Ag5Au3CuSn2 in Cm
functional: PET-OMat-S (machine-learned potential)
bulk elastic modulus: 74 GPa

Au2ZnGa2 in #194, Cd_Au, sublattice concentration 1/12
functional: PET-OMAD-S (machine-learned potential)
ΔE_sub: 0.84 eV

KInP in #12, neutral Li_i, pure-element reservoirs, 36-atom supercell
functional: r²SCAN
remark: doubtful
ΔEf: 0.85 eV

In6AlN7 in R3m
functional: PET-OMat-S (machine-learned potential)
polycrystalline shear modulus in the Voigt-Reuss-Hill approximation: 58.77 GPa
polycrystalline Young's modulus (Hill): 152.6 GPa
single-crystal elastic constant C11: 215.2 GPa
single-crystal elastic constant C12: 85.29 GPa
single-crystal elastic constant C13: 70.09 GPa
single-crystal elastic constant C33: 253.2 GPa

Rb3IrO4 in #139, Rh_Ir, sublattice concentration 1/4
functional: HSEsol
calculated HOMO-LUMO gap: 1.048 eV
total spin moment per cell: 8 μB
largest atomic spin magnetic moment: 0.835 μB

ZrTiN2 in P4mm, S substituting for N (site 3 of 6), 1 in 24
functional: rev-vdW-DF2
remark: doubtful: it includes the strain energy of another functional's geometry
ΔE_sub: 3.31 eV

rock-salt BaO in #225, Cs_Ba, sublattice concentration 1/27
functional: r²SCAN
lattice parameter a: 5.553 angstrom
mean dopant-site bond length (CN = 6): 3.003 angstrom
relative change in volume per atom: 0.464 %

stannite Cu2CdSnS4
functional: PBEsol+SOC
calculated maximum bandgap in the neighbourhood of the Fermi energy: 0.316 eV
calculated HOMO-LUMO gap: 0.030 eV
lab value: band gap 1.45 eV

Ag3TiF7 in #160, vanadium dopant on a titanium site, sublattice concentration 1/4
functional: HSE
remark: doubtful
calculated maximum bandgap in the neighbourhood of the Fermi energy: 1.748 eV

YZrB4 in P6/mmm, (11-20) surface, 8.0 Å film
functional: GGA-PBEsol
γ_surf: 3.10 J m⁻²

Ag6SiSO8 in #141
functional: HISS
remark: doubtful
calculated maximum bandgap in the neighbourhood of the Fermi energy: 1.728 eV

Au5Cu4Ge (110) in #123, thickness t = 4.4 Å
functional: GGA-PBEsol
electronic density of states near the Fermi level (within about 0.2 eV): 0.341 states/eV per atom

ordered Hf0.5Zr0.5SSe in #156, I_Se (site 4 of 4), sublattice concentration 1/16
functional: r2SCAN+D3(BJ)
remark: doubtful
total spin moment per cell: 0.293 μB
largest atomic spin magnetic moment: 0.050 μB

CaFeCoC2 in #119, Sr_Ca, sublattice concentration 1/5
functional: WC
remark: doubtful: it includes the strain energy of another functional's geometry
ΔE_sub: 0.23 eV

RbCuCl3 in #15, neutral V_Cl (site 2 of 3), pure-element reservoirs, 40-atom supercell
functional: GGA-PBEsol
remark: doubtful
ΔEf: 0.83 eV

Cs2PdH4 in P42/mnm
functional: r²SCAN
volume per atom: 24.5 Å^3/atom

HfAuAl (10-10) in #189, thickness t = 17.5 Å
functional: v2-sregTM
electronic density of states near the Fermi level (within about 0.2 eV): 0.535 states/eV per atom

CrWN2 in #8, Nb_W, sublattice concentration 1/8
functional: HSE
electronic density of states near the Fermi level (within about 0.4 eV): 0.156 states/eV per atom
spin polarisation near the Fermi level: -0.15 %
total spin moment per cell: 0.883 μB
largest atomic spin magnetic moment: 3.019 μB

MnFePt2Ni12 in #123, neutral H_i, cell size N_atoms = 32
functional: GGA-PBEsol
largest displacement of a host atom: 0.079 angstrom

Sr3Ni4Sb4 in #121, La_Sr, sublattice concentration 1/9
functional: GGA-PBEsol
electronic density of states near the Fermi level (within about 0.4 eV): 0.685 states/eV per atom

chalcopyrite AgInSe2 in #122, As_In, sublattice concentration 1/8
functional: HSE
remark: doubtful: it includes the strain energy of another functional's geometry
ΔE_sub: 2.45 eV

Sr2Ir4GeSb3 in P-4m2, neutral Ge-on-Ir antisite (site 3 of 3), 30-atom cell
functional: HSE12
electronic density of states near the Fermi level (within about 0.4 eV): 0.325 states/eV per atom

Ti3GaN (100) in #127, thickness t = 14.1 Å
functional: HSE
remark: doubtful: it includes the strain energy of another functional's geometry
γ_surf: 2.23 J m⁻²

BaAu3Si (100) in #107, thickness t = 9.3 Å
functional: r2SCAN+SOC
WF: 3.59 eV

Zr3Pd4P4 in #71, Se_P (8-fold site), sublattice concentration 1/12
functional: r²SCAN
lattice parameter a: 3.643 angstrom
unit-cell edge length b: 7.529 angstrom
c-axis length: 12.99 angstrom
mean dopant-site bond length (CN = 2): 2.527 angstrom
relative change in volume per atom: 1.161 %

GdCd2 (11-20) in #191, thickness t = 4.9 Å
functional: LDA+U+SOC
electronic density of states near the Fermi level (within about 0.2 eV): 1.174 states/eV per atom
largest atomic spin magnetic moment: 7.038 μB
maximum absolute site-resolved orbital moment m_orb: 0.005 μB

Ni5Cu4 in #139
functional: MACE-MPA-0 (machine-learned potential)
single-crystal elastic constant C44: 107.9 GPa
Poisson's ratio (Hill): 0.314
longitudinal wave speed cL in a polycrystal: 5.340 km/s
polycrystalline shear wave velocity: 2.783 km/s
Debye temperature from elastic constants: 412.3 K

Zr8C3N2 (110) in #12, thickness t = 11.1 Å
functional: r²SCAN
γ_surf: 2.16 J m⁻²

MgLa3Zn4 in #166
functional: PET-OMat-S (machine-learned potential)
bulk elastic modulus: 45 GPa

ScPdIn2 (001) in #63, thickness t = 7.3 Å
functional: LDA
remark: doubtful: it includes the strain energy of another functional's geometry
γ_surf: 1.58 J m⁻²

fcc Cu, In_Cu, sublattice concentration 1/27
functional: HSE
electronic density of states near the Fermi level (within about 0.4 eV): 0.207 states/eV per atom

BaZnSn2 (001) in #63, thickness t = 9.5 Å
functional: r2SCAN+SOC
electronic density of states near the Fermi level (within about 0.2 eV): 0.431 states/eV per atom